First-principles data

With RPBE, we obtain for purple plague (AuAl2) (space group Fm-3m) an average volume per atom of 19.0 A^3/atom. In the lab, it shows a volume of 18.00 Å³/atom (diffraction).
Calculations on CoNi2WO6 (space group R3) (at 4 GPa) with PBEsol+U yield a maximum site-projected spin moment of 2.638 μB.
With PET-MAD-S 1.6 (machine-learned potential), we obtain for B12PbGe (space group P4/mmm) an incompressibility of 150 GPa.
With PBE+U, we obtain for Gd3AgSnTe7 (space group P63) a maximum site-projected spin moment of 6.900 μB.
Calculations on Zr2Nb3CN4 (space group Immm) (-2% biaxial strain in the (001) plane) with DFT (PBE) yield a cell parameter a of 3.126 angstrom, a unit-cell edge length b of 4.390 angstrom, a unit cell dimension c of 16.37 angstrom, a crystallographic density Dx of 7.822 g cm⁻³, a mean nearest-neighbour (NN) spacing of 2.196 angstrom and a d_min(Zr–first shell) of 2.196 angstrom.
Calculations on CaSrHfSnO₆ (space group Pmmm) with HSE06@PBE yield a calculated minimum direct band gap of 5.427 eV.
With r²SCAN+D3(BJ), we obtain for TaW2ReS8 (space group P2/m) an average volume per atom of 18.2 A^3/atom.
Calculations on Ti2Rh3Co3 (space group P-4m2) (+0.5% biaxial strain in the (001) plane) with DFT (PBE) yield a cell parameter a of 3.737 angstrom, a unit cell dimension c of 7.436 angstrom, a crystallographic density Dx of 9.296 g cm⁻³, a mean nearest-neighbour (NN) spacing of 2.602 angstrom, a d_min(Ti–first shell) of 2.588 angstrom and a maximum distance from Ti to its first-shell neighbors of 2.684 angstrom.
With DFT (PBEsol), we obtain for Mn2FeNi (space group P4mm) (+4.5% uniaxial strain along [100]) (remark: doubtful) a magnetization M of 0.61 μB/atom.
With HSE06+D3(BJ)-ATM, we obtain for CdZnSeTe (space group R3m) (-1.2% biaxial strain in the (10-10) plane) a calculated minimum direct band gap of 1.547 eV.
Calculations on Ge (space group Cmcm) with GFN1-xTB (tight binding) yield an incompressibility of 61 GPa. Measurements on Ge (Fd-3m) find a bulk modulus of 77 GPa (298 K).
With PBE+D3(BJ), we obtain for W2Sn2SSe7 (space group Pm) a density of electronic states g(E) within roughly 0.4 eV on either side of the Fermi level of 0.219 states/eV per atom.
With DFT (PBEsol), we obtain for LiNbO₃ (lithium niobate) (space group C2/m) (+1% biaxial strain in the (001) plane) a harmonic average of the effective mass of holes over crystal directions of 1.492 m0, an E(ε) − E(0) of 1.365 meV atom⁻¹ and an average in-plane stress (σxx + σyy)/2 (tensile > 0) of 2.399 GPa.
With HSE06@PBE, we obtain for MgZn₂S₃ (space group Imm2) a calculated band gap of 3.84 eV.
With DFT (PBEsol), we obtain for a sheet of As₂Te₃ (arsenic telluride) a VBM depth below vacuum of 4.84 eV.
With DFT (PBEsol), we obtain for Nb₂CrSe₄ (space group C2/m) (+1% uniaxial strain along [100]) (remark: doubtful) a cell parameter a of 13.45 angstrom, a unit-cell edge length b of 3.333 angstrom, a unit cell dimension c of 6.226 angstrom, a crystallographic density Dx of 7.292 g cm⁻³, a mean nearest-neighbour (NN) spacing of 2.480 angstrom and a d_min(Nb–first shell) of 2.558 angstrom. Experimentally, Nb2CrSe4 (C2/m) has a = 14.03, b = 3.481, c = 6.28 Å (diffraction, on the paper's own axes).